Calculated properties

We ran DFT (PBEsol) on InGaPAs (11-20) (P3m1, no. 156) (film thickness 6.1 Å) and found that its ionisation energy is 5.41 eV.
When BiSbS3 (P21/m) is calculated with PBE+D3(BJ), the average volume per atom is 24.8 Å³ per atom.
We ran DFT-LDA on CdZnS2 (11-20) (R3m, no. 160) (film thickness 3.9 Å) (remark: doubtful: it includes the strain energy of another functional's geometry) and found that its surface formation energy is 0.54 J/m^2.
We ran DFT (PBE) on TaV4 (110) (C2/m, no. 12) (film thickness 8.1 Å) and found that its mean nearest-neighbour (NN) spacing is 2.443 Å, its slab thickness between the outermost nuclei is 6.838 Å and its minimum distance between any two atoms is 2.245 Å.
When ScAlN2 (110) (P4/mmm, no. 123) (film thickness 8.7 Å) is calculated with r2SCAN meta-GGA, the calculated band gap is 1.86 eV.
We ran r2SCAN+rVV10 on marcasite-type CuSe2 and found that its DOS near EF (about ±0.2 eV) is 0.486 states/eV per atom.
We ran r2SCAN+D3(BJ) on an atomically thin sheet of YCl (R-3m, no. 166) (1-layer slab) and found that its work function Φ is 4.66 eV.
We ran DFT (PBE) on the (010) surface of BiSbSeTe2 (Cm) (4.2 Å film) and found that its ionisation energy is 5.04 eV.
We ran PBE+D3 on the (11-20) surface of ZnGeN2 (R3m) (8.0 Å film) and found that its calculated band gap is 0.47 eV. Experimentally, bulk ZnGeN2 (Pna21) has a band gap of 3.2 eV.
When Ge3Si3N8 (P-6) is calculated with HSE06@PBE, the calculated maximum gap around the Fermi energy is 4.751 eV and the calculated occupied-unoccupied gap is 4.751 eV.
When Hf4CP4 (I4/mmm, no. 139) is calculated with PET-OMat-S+D3(BJ) (machine-learned potential) (remark: without LO-TO splitting), the highest-frequency Γ mode without LO–TO splitting is 411 1/cm.
We ran DFT (PBE) on F substituting for O (2-fold site) in BiSi2NbO8 (I-4m2) (1 in 24) (remark: doubtful: it includes the strain energy of another functional's geometry) and found that its energy of substitution is 0.16 eV.
We ran PET-OMat-S (machine-learned potential) on LaIrP (I41md, no. 109) and found that its average volume per atom is 20.9 Å³ per atom.
We ran DFT-LDA on a neutral Al vacancy in Sc2AlN3 (P-3m1) (24-atom cell) (remark: doubtful) and found that its net spin magnetization integrated over the cell is 0.333 μ_B and its max. atomic spin moment ms is 0.056 μ_B.
When Ga2S3 (110) (Imm2, no. 44) (film thickness 13.7 Å) is calculated with HSE06 hybrid DFT, the calculated Eg^dir is 3.507 eV. In experiments on bulk Ga2S3 (monoclinic, Cc), the band gap is 3.05 eV (single crystal, 300 K, thermoreflectance).
We ran DFT (PBEsol) on a neutral Au vacancy (V_{Au}) in Zr2IrAuSn2 (R3m, no. 160) (24-atom supercell) and found that its mean outward displacement of first-shell atoms from the defect site is -0.126 Å and its greatest distance moved by any host atom is 0.198 Å.